With r²SCAN+rVV10, we obtain for Cl6 Hf1 O1 S1 in #14 an average volume per atom of 25.2 A^3/atom.

Calculations on Ta5Ge3B in P63/mcm with r²SCAN yield an average volume per atom of 15.1 A^3/atom.

Experimentally, CdPo (F-43m) has a volume of 37.01 Å³/atom (diffraction). Calculations on cadmium polonide in #216 with r²SCAN+rVV10 yield an average volume per atom of 37.7 A^3/atom.

Calculations on V2CoGe in P21/m with r²SCAN yield an average volume per atom of 12.7 A^3/atom.

Calculations on Ca4 N8 Pu3 Ru1 in #166 with r²SCAN yield an average volume per atom of 13.9 A^3/atom.

Calculations on V4MnRu5 in P4/mmm with r²SCAN yield an average volume per atom of 13.5 A^3/atom.

With r²SCAN, we obtain for Bi1 La3 Sn4 in #140 an average volume per atom of 30.5 A^3/atom.

Calculations on Ir6 Pt1 W5 in #71 with r²SCAN yield an average volume per atom of 14.8 A^3/atom.

Calculations on Sr1 Zn12 in #139 with r²SCAN yield an average volume per atom of 15.9 A^3/atom.

Calculations on Mn3 Nb1 Pt12 in #123 with r²SCAN yield an average volume per atom of 15.2 A^3/atom.

Calculations on Sb1 Se2 Sn6 Te3 in #12 with r²SCAN+rVV10 yield an average volume per atom of 29.3 A^3/atom.

With r²SCAN+U, we obtain for Cr1 F6 Hg1 Rb1 in #149 an average volume per atom of 18.4 A^3/atom.

With r²SCAN, we obtain for HfZr2Ni3PdAs4 in Pm an average volume per atom of 16.6 A^3/atom.

In experiments on Cr7C3 (Pnma), the volume is 9.63 Å³/atom (diffraction). Calculations on Cr7C3 in Pnma with r²SCAN yield an average volume per atom of 9.4 A^3/atom.

Calculations on Ag1 Al4 Ca2 Zn3 in #115 with r²SCAN yield an average volume per atom of 19.5 A^3/atom.

With r²SCAN+U, we obtain for Ca2 Fe1 O6 V1 in #14 an average volume per atom of 10.9 A^3/atom.

With r²SCAN+rVV10, we obtain for zirconium disulfide in #186 an average volume per atom of 23.1 A^3/atom.

Calculations on F6 Li1 Sr1 Tl1 in #149 with r²SCAN yield an average volume per atom of 15.1 A^3/atom.

Calculations on cubic Laves phase CuBe2 with r²SCAN yield an average volume per atom of 8.8 A^3/atom.

With r²SCAN, we obtain for Cu1 Hf1 Pt1 Ru1 in #47 an average volume per atom of 15.0 A^3/atom.

With r²SCAN+U, we obtain for Ca1 Mg14 Ni1 O16 in #123 an average volume per atom of 9.6 A^3/atom.

With r²SCAN+rVV10, we obtain for Br2 I2 K2 Mg1 in #12 an average volume per atom of 35.1 A^3/atom.

Calculations on C3 Ga4 N1 Ti8 in #164 with r²SCAN yield an average volume per atom of 13.4 A^3/atom.

With r²SCAN, we obtain for Ca3Rh in Pnma an average volume per atom of 29.6 A^3/atom.

With r²SCAN, we obtain for Pd2MoO6 in P42/mnm an average volume per atom of 11.2 A^3/atom.

With r²SCAN, we obtain for Mg3 Pd4 Sc2 in #164 an average volume per atom of 17.3 A^3/atom.

Calculations on Br4 Cl3 Mn2 Rb3 in #71 with r²SCAN+U+rVV10 yield an average volume per atom of 30.0 A^3/atom.

Calculations on Ge3 Ir1 La3 in #12 with r²SCAN yield an average volume per atom of 24.8 A^3/atom.

Calculations on ordered BaGa1.5Al2.5 in #72 with r²SCAN yield an average volume per atom of 22.8 A^3/atom.

Calculations on Cr5 Mn3 O16 in #8 with r²SCAN+U yield an average volume per atom of 10.3 A^3/atom.

With r²SCAN, we obtain for AmPO4 monazite an average volume per atom of 12.2 A^3/atom.

Calculations on Sr2MgPt3Si4 in P-4m2 with r²SCAN yield an average volume per atom of 18.9 A^3/atom.